DFT results

compound; symmetry; system; method; remark; result; experiment
Cd3ZnS3Se; Amm2; -; HSE06+BSE; -; median of the energy distribution of optical transitions 5.243 eV; -
TlPbBr3; R-3c; -; PET-OMAD-S (machine-learned potential); without LO-TO splitting; highest Γ-point phonon frequency 152 cm^-1; -
Sr2AgO2Cl; R-3m; -; DFT (r2SCAN); -; "E_onset (α = 10 μm⁻¹) 3.594 eV; reflectance at 589 nm 11.33 %; optical constant n at 589 nm 2.015; extinction coefficient at 589 nm 0.000; optical constant n at 193 nm 1.744; extinction coefficient at 193 nm 0.417"; -
fcc elemental ruthenium; -; -; DFT-PBEsol; -; V/N 13 Å³ per atom; Ru (P63/mmc): volume = 13.57 Å³/atom (diffraction)
PuGe; Pnma; biaxially strained by +1% in the (100) plane; DFT-PBEsol; -; V/N 22 Å³ per atom; -
Ga2SeS; R3m; +2% equibiaxial strain in (0001), other strain components zero; r2SCAN+D3(BJ); -; lowest zone-center optical phonon frequency (negative if imaginary) 61.80 cm^-1; -
NbMo2CrN2; P4mm; +3% biaxial strain in the (001) plane, other dimensions held; hybrid DFT (HSE06); doubtful; calculated Eg 0.0 eV; -
W2CoNi2Si4; P3m1; -; PET-OMat-S (machine-learned potential); -; bulk elastic modulus 176 GPa; -
rock-salt ScSb; Fm-3m; -; vdW-DF2; -; "N(E) within ~0.2 eV of EF 0.171 states/eV per atom; Fermi-surface average of vF 5.559 10⁵ m/s; GH 35.02 GPa; Young's modulus E in the Hill approximation 87.24 GPa; C11 124.0 GPa; C12 23.74 GPa"; -
Ca2LaPt2PdGa3; Amm2; pressure: 3 GPa; SCAN+rVV10; -; N(E) within ~0.2 eV of EF 0.544 states/eV per atom; -
Ag2MgSnSTe3; Cc; -; PET-OMAD-S (machine-learned potential); -; bulk elastic modulus 37 GPa; -
C10H6N2O2; P-1; -; HSE06+D3(BJ); -; calculated minimum direct band gap 2.737 eV; -
MgMnRh2; Fm-3m; -; DFT (r2SCAN); not the ground state; "N(E) within ~0.2 eV of EF 0.845 states/eV per atom; Fermi-surface average of vF 3.416 10⁵ m/s; spin polarization near EF 53.37 %; GH 68.75 GPa; Young's modulus E in the Hill approximation 178.7 GPa; C11 204.6 GPa"; -
Cu2CrGaO4; P-3m1; parallel magnetic moments; DFT-PBEsol; -; V/N 11 Å³ per atom; -
L12 AlCo3; -; biaxially strained by +3% in the (001) plane; SCAN; -; V/N 11 Å³ per atom; -
CdLaAu2Zn2; P-3m1; -; SevenNet-l3i5 (machine-learned potential); -; "GH 9.70 GPa; Young's modulus E in the Hill approximation 27.90 GPa; polycrystalline Poisson's ratio ν (Hill average) 0.438; speed of sound (longitudinal, polycrystalline) 2.948 km/s; polycrystalline transverse sound velocity 0.979 km/s; Debye temperature from elastic constants 119.8 K"; -
TaW2Ti4Cu2; C2/m; -; DFT-PBEsol; -; V/N 15 Å³ per atom; -
W3Mo3Ni2; P4mm; -; WC; -; N(E) within ~0.2 eV of EF 0.822 states/eV per atom; -
RbNbO3; P4mm; -; MS0; -; calculated Eg 2.0 eV; -
carbon dioxide phase I; -; pressure: 4 GPa; HSE06+D3; -; lowest zone-center optical phonon frequency (negative if imaginary) 92.22 cm^-1; -
TaPtTe5; Cmcm; biaxially strained by +1.5% in the (010) plane; r2SCAN+D3(BJ); -; "lattice parameter along the a axis 3.799 Å; unit-cell parameter b 13.37 Å; c lattice constant 15.73 Å; density 8.426 g/cm^3; mean NN distance 2.734 Å; minimum distance from Ta to its nearest neighbors 2.837 Å"; -
Ag8Al3Ga3; Pm; Pm configuration, 58% heteroatomic pairs; hybrid DFT (HSE06); doubtful: it includes the strain energy of another functional's geometry; energy difference ΔE with respect to the Pm arrangement having 67% dissimilar-atom pairs -1.350 meV atom⁻¹; -
CaSiP2O8; C2/c; -; DFT-PBEsol; -; "hole effective mass (harmonic mean over directions) 2.037 m0; median of the energy distribution of optical transitions 12.21 eV"; -
Y2Ge2Te7; C2/m; -; DFT (r2SCAN); doubtful: it relaxed to a cell whose proportions differ from the given one's by over 8%; calculated Eg 0.0 eV; -